First-principles data

HSE06 run on MgPo (space group F4̄3m) finished: volume = 36.7 Å³ per atom
PBEsol+D3(BJ) run on GaAlP2 (space group P-4m2), at 3 GPa finished: volume = 19.5 Å³ per atom
PBEsol run on In4PSb3 (space group Amm2) finished: volume = 32.2 Å³ per atom
MS-PBEl run on C54 TiGe2 (space group Fddd) finished: volume = 15.8 Å³ per atom [expt.: volume 15.97 Å³/atom (diffraction)]
r²SCAN+rVV10 run on NiMgS₂ (space group P4̄m2) finished: volume = 18.4 Å³ per atom
r²SCAN+rVV10 run on Sc₂Se₃ (space group Pnma) finished: volume = 21.0 Å³ per atom
PBEsol run on D019 Fe3Sn (space group P63/mmc), -1% uniaxial strain along [1-100] finished: volume = 13.1 Å³ per atom [expt.: unstrained Fe3Sn (P63/mmc): volume 13.98 Å³/atom (diffraction)]
MACE-MPA-0 (machine-learned potential) run on BaS2 (space group Immm) finished: volume = 31.9 Å³ per atom [expt.: BaS2 (C2/c): volume 29.04 Å³/atom (diffraction)]